| Crystal | Space group | Functional | Average volume per atom [Å3/atom] | experimental value |
|---|---|---|---|---|
| Rb2PtAuO4 | Amm2 | DFT (r2SCAN) | 21.8 | - |
| potassium tetrasilicate | P-1 | DFT (r2SCAN) | 15.8 | K2Si4O9 (P63/m): volume = 12.00 Å³/atom (diffraction) |
| lithium aluminium sulfate | C2/m | DFT (r2SCAN) | 10.8 | - |
| C13H9NO6 | P-1 | r²SCAN+rVV10 | 9.5 | - |
| Tl2MgBrCl3 | Immm | r²SCAN+rVV10 | 28.7 | - |
| LaYScMg | F-43m | DFT (r2SCAN) | 29.7 | - |
| Cs2SrCd2Te4 | C2/m | r²SCAN+rVV10 | 39.1 | - |
| Cs5Sb8 | P21/c | r²SCAN+rVV10 | 43.8 | volume = 43.21 Å³/atom (diffraction) |
| Sc4Pd3Ge | R-3m | DFT (r2SCAN) | 18.1 | - |
| Au5AlSn2 | C2/m | DFT (r2SCAN) | 20.4 | - |
| Ac2Mn2As2O3 | I4/mmm | DFT (r2SCAN) | 18.4 | - |
| Y2Au6In | P-3m1 | DFT (r2SCAN) | 21.1 | - |
| KGaPaCl6 | P-31c | r²SCAN+rVV10 | 32.4 | - |
| Sr2Rh3Si | R-3m | DFT (r2SCAN) | 18.5 | - |
| La2Ir3AuGe4 | P-4m2 | DFT (r2SCAN) | 19.3 | - |
| Ba2Sr3Au2 | C2/m | DFT (r2SCAN) | 42.5 | - |